When the (11-20) surface of In3P2Sb (space group P3m1) (8.6 Å film) is calculated with LDA, the computed Eg^dir is 1.001 eV.

We ran r²SCAN on triclinic Sn2Ge3Si3 (space group P1) and found that its density of states N(E) averaged over approximately EF ± 0.4 eV is 0.043 states/eV per atom.

We ran GGA-PBEsol on a neutral O-site vacancy (next to 1 Cd and 3 In) in cubic MgCdIn4O8 (space group F-43m) (calculated in a cell of 28 atoms) and found that its mean outward NN displacement Δr around the defect is -0.121 Å and its largest displacement magnitude among host-lattice atoms is 0.417 Å.

When a neutral As-on-Pd antisite (next to 2 As and 2 P) in tetragonal Sr2Pd4As2SbP (space group P4mm) (supercell size: 30 atoms, reference: pure elements) is calculated with GGA-PBE, the E_form is 1.70 eV.

When the tetragonal YNi2Si2(100) surface (space group I4/mmm) (slab thickness = 6.0 Å) is calculated with LDA, the γ_surf is 2.19 J/m2.

When the trigonal HgZnSSe(11-20) surface (space group P3m1) (slab thickness = 8.0 Å) is calculated with PW91, the conduction band minimum below the vacuum level is 4.36 eV.

When a P dopant on a Si site (site 8 of 12) in trigonal GeSi3 (space group P3m1) (1 of 48 replaced) is calculated with GGA-PBEsol, the substitutional energy is 0.13 eV.

We ran SevenNet-l3i5+D3(BJ) (machine-learned potential) on a neutral Se-site vacancy in trigonal TeSe (space group P3221) (24-atom cell, Se-rich growth conditions) and found that its E_form is 0.28 eV.

When the orthorhombic RhGe(001) surface (slab thickness = 9.7 Å) is calculated with GGA-PBE, the work function Φ is 4.48 eV.

We ran GGA-PBEsol on the orthorhombic Zr3CN2(001) surface (space group Immm) (slab thickness = 14.6 Å) and found that its γ_surf is 2.66 J/m2.

We ran rev-vdW-DF2 on the MoPt2-type VPt2(001) surface (slab thickness = 4.2 Å) and found that its density of states N(E) averaged over approximately EF ± 0.2 eV is 1.870 states/eV per atom.

When the rhombohedral Hg2SeTe(11-20) surface (space group R3m) (slab thickness = 11.2 Å) is calculated with GGA-PBEsol, the VBM depth below vacuum is 5.02 eV.

When a nanosheet of rhombohedral InGaS2 (space group R3m) (1-layer) is calculated with PET-MAD-S 1.6 (machine-learned potential) (remark: doubtful: it includes the strain energy of another functional's geometry), the ΔEf is -0.71 eV atom⁻¹.

We ran r²SCAN on Cd substituting for Al in AlInGa2O6 (space group R3) (1 in 4) and found that its computed widest band gap in the vicinity of the Fermi level is 2.717 eV and its computed energy separation between the highest filled and lowest empty states is 0.000 eV.

When the rhombohedral TlBiSeTe(11-20) surface (space group R3m) (slab thickness = 6.5 Å) is calculated with GGA-PBE, the conduction band minimum below the vacuum level is 3.96 eV.

We ran LDA on a sheet of BiBr3 (space group C2/m) (1 layer) and found that its VBM depth below vacuum is 7.08 eV.

Measurements on SnSe (orthorhombic (GeS-type, Pnma)) find an ionisation energy of 4.92 eV ((100) face, XPS secondary cut-off). When the (001) surface of rock-salt SnSe (space group Fm-3m) (8.9 Å film) is calculated with LDA, the VBM depth below vacuum is 4.24 eV.

We ran LDA on the (11-20) surface of MgSnN2 (space group R3m) (5.1 Å film) and found that its γ_surf is 1.70 J/m2.

When monoclinic Ti2Al3Si (space group Pm) is calculated with MACE-MPA-0 (machine-learned potential), the average volume per atom is 15.4 Å³/atom.

When the trigonal TaWC(11-20) surface (space group P3m1) (slab thickness = 6.1 Å) is calculated with r²SCAN, the work function Φ is 3.97 eV.

When a nanosheet of TiSTe (at an in-plane biaxial strain of +3%) is calculated with GGA-PBEsol, the unit-cell parameter a is 3.626 Å and the geometric thickness (center to center of the outermost atoms) is 3.016 Å.

We ran GGA-PBEsol on a neutral Al-site vacancy in tetragonal Ni6TlAlN2 (space group P4/mmm) (calculated in a cell of 40 atoms) and found that its density of states N(E) averaged over approximately EF ± 0.4 eV is 0.607 states/eV per atom.

We ran GGA-PBEsol on the hexagonal NaNbSe2(11-20) surface (space group P63/mmc) (slab thickness = 8.8 Å) and found that its mean distance to the closest neighbouring atom is 2.607 Å, its height difference between the highest and lowest nuclei in the film is 7.696 Å and its smallest interatomic separation is 2.425 Å.

We ran GGA-PBEsol on FeRu (space group Fd-3m) (remark: not the ground state) and found that its net magnetic moment μ is 0.77 μ_B/atom.

We ran GGA-PBEsol on the beta-FeB(001) surface (slab thickness = 9.9 Å) and found that its density of states N(E) averaged over approximately EF ± 0.2 eV is 0.682 states/eV per atom, its spin polarization near EF is -52.37 % and its highest spin moment of any atom is 2.012 Bohr magnetons.

When Co (phase not stated) is measured, the ordered moment is 1.71 μB (for Co, net of 3d and 4s parts, neutron diffraction). When dhcp Co (space group P63/mmc) is calculated with GGA-PBE, the density of states N(E) averaged over approximately EF ± 0.2 eV is 0.881 states/eV per atom, the mean Fermi speed is 3.347 10⁵ m/s, the spin polarization near EF is -63.77 % and the highest spin moment of any atom is 1.665 Bohr magnetons.

When a Sb dopant on a Mo site in trigonal MoWSe4 (space group P-3m1) (x_Sb = 25%) is calculated with GGA-PBE (remark: doubtful), the net spin magnetic moment per cell is 0.000 Bohr magnetons and the highest spin moment of any atom is 0.000 Bohr magnetons.

When a neutral Sb-on-As antisite in orthorhombic Al3As2Sb (space group Imm2) (calculated in a cell of 30 atoms) is calculated with GGA-PBEsol, the mean outward NN displacement Δr around the defect is 0.149 Å and the largest displacement magnitude among host-lattice atoms is 0.157 Å.

Experimentally, PtO2 (P-3m1) has a band gap of 1.3 eV (film, optical). When α-PtO2 (space group P-3m1) is calculated with LDA, the computed Eg is 1.23 eV.

We ran GGA-PBE on rhombohedral ZnSiN2 (space group R3m) and found that its shear modulus (VRH average) is 90.25 GPa, its polycrystalline Young's modulus (Hill) is 229.6 GPa, its elastic stiffness coefficient c11 is 313.4 GPa and its elastic stiffness coefficient c12 is 109.9 GPa.

When zinc-blende TaC is calculated with AM05, the density of states N(E) averaged over approximately EF ± 0.4 eV is 0.375 states/eV per atom.

When tetragonal CuAgGa2Se4 (space group I-4) is calculated with CHGNet 0.3.0 (machine-learned potential), the average volume per atom is 24.1 Å³/atom.